When PdRh (P-6m2) is calculated with revPBE, the average DOS within approximately ±0.4 eV of the Fermi level is 1.967 states/eV per atom.

When ZnAl2O4 spinel (Fd-3m) is calculated with PBE0, the calculated band gap is 6.67 eV.

When the (010) surface of CoNiB2 (Amm2) (7.2 Å film) is calculated with DFT-PBEsol, the E_vac − E_F is 5.10 eV.

In experiments on MgF2 (P42/mnm), the band gap is 12.4 eV (reflectance). When sellaite (MgF2) is calculated with PBE0@PBE, the calculated largest eigenvalue gap in the neighborhood of the Fermi level is 10.14 eV and the calculated E_gap (HOMO-LUMO) is 10.14 eV.

When Al2NiPt (Pmn2_1) is calculated with DFT-PBE, the cell length a is 4.143 Å, the unit-cell parameter b is 5.212 Å, the unit cell dimension c is 5.204 Å, the crystallographic density D_x is 9.097 g/cm^3, the average distance from each atom to its closest neighbor is 2.510 Å and the shortest interatomic contact is 2.478 Å.

When a hcp Ru(0001) slab (P6_3/mmc) (8.6 Å film) is calculated with DFT (LDA) (remark: doubtful: it includes the strain energy of another functional's geometry), the surface formation energy is 3.39 J/m^2.

When a sheet of HfZrSe4 (C2/m) (1 layer) is calculated with DFT (LDA), the E_vac − E_CBM is 5.40 eV.

Experimentally, undoped Ta2O5 (phase not stated) has a band gap of 4.2 eV (300 K). We ran HSEsol on Mo substituting for Ta in Ta2O5 (Pmmn) (12.5% Mo) (remark: doubtful) and found that its calculated largest eigenvalue gap in the neighborhood of the Fermi level is 1.598 eV, its total magnetization of the cell is 1 μ_B and its maximum atom-resolved spin moment is 0.868 μ_B.

When Sb substituting for Sn in TiSnS4 (P3m1) (1 in 4) is calculated with r2SCAN+rVV10 (remark: doubtful: the moment doesn't fit the electron count, so bands are partly filled on this k-mesh), the total magnetization of the cell is 0.777 μ_B and the maximum atom-resolved spin moment is 0.103 μ_B.

As measured, GeSe2 (P21/c) has a formation enthalpy of -102 kJ/mol (by combustion calorimetry in fluorine). We ran PBE+D3(BJ) on GeSe2 (P-3m1) and found that its ΔE_f is -0.15 eV atom⁻¹.

When PtS2 (P-3m1) is calculated with r2SCAN+rVV10 (remark: doubtful: it relaxed to a cell whose proportions differ from the given one's by over 8%), the hole eff. mass (directional harmonic avg.) is 1.230 m0.

We ran DFT-PBE on the (100) surface of Ga2AlP3 (Imm2) (7.7 Å film) and found that its calculated lowest direct band-gap energy E_dir is 1.519 eV.

We ran MACE-MPA-0 (machine-learned potential) on a rutile GeO2(100) slab (11.1 Å film) and found that its surface formation energy is 0.90 J/m^2.

We ran DFT-PBEsol on an ordered Mg0.5Zn0.5O(11-20) slab (P3m1) (8.2 Å film) and found that its ionisation energy is 5.73 eV.

Experiment gives SiO2 (P42/mnm) an optical gap of 8.75 eV (single crystal, 290 K, optical absorption threshold). When alpha-cristobalite SiO2 (P41212) is calculated with r2SCAN+D4, the calculated lowest direct band-gap energy E_dir is 6.135 eV.

When a neutral Si vacancy in In2Si2O7 (C2/m) (33-atom cell) is calculated with DFT-PBE (remark: doubtful), the maximum atom-resolved spin moment is 0.854 μ_B.

When a Ga2NP(11-20) slab (P3m1) (3.6 Å film) is calculated with DFT-PBE, the average distance from each atom to its closest neighbor is 1.960 Å, the distance between the top and bottom atomic planes of the slab is 2.737 Å and the shortest interatomic contact is 1.843 Å.

We ran DFT-PBE on a SnPt2Li(10-10) slab (P6_3/mmc) (11.7 Å film) and found that its calculated band gap is 0.00 eV.

We ran DFT (LDA) on a P_S center (site 5 of 6) in SnNbHfS6 (P3m1) (1 in 24) (remark: doubtful: it includes the strain energy of another functional's geometry) and found that its substitution energy is 1.47 eV.

We ran DFT-PBEsol on SnPb2Hg (Cm) and found that its average DOS within approximately ±0.4 eV of the Fermi level is 0.484 states/eV per atom and its maximum zone-centre vibrational frequency of the computational cell is 97.22 1/cm.

When a (110) film of VPtSi (about 8 Å thick (on the ordered crystal's own axes), with Pb for the outermost Si) is calculated with vdW-DF-C09, the E_vac − E_CBM is 4.27 eV.

When AlGaP2 (P-4m2) is calculated with DFT (LDA), the G_VRH is 50.32 GPa, the aggregate Young's modulus Y (VRH) is 126.6 GPa, the maximum zone-centre vibrational frequency of the computational cell is 447.2 1/cm, the GaP–AlP mixing energy (F-43m endmembers as reference) is 4.020 meV per atom, the Hill-averaged Poisson ratio is 0.258 and the longitudinal sound velocity v_l (polycrystalline) is 6.854 km/s.

We ran HSEsol on a Ba2OS(11-20) slab (R-3m) (6.2 Å film) and found that its E_vac − E_CBM is 1.74 eV.

We ran DFT-PBE on SnCaSr5GeO2 (Amm2) (remark: doubtful: it includes the strain energy of another functional's geometry) and found that its Sr6SnGeO2–Ca6SnGeO2 mixing energy (P4/mmm endmembers as reference) is 5.929 meV per atom.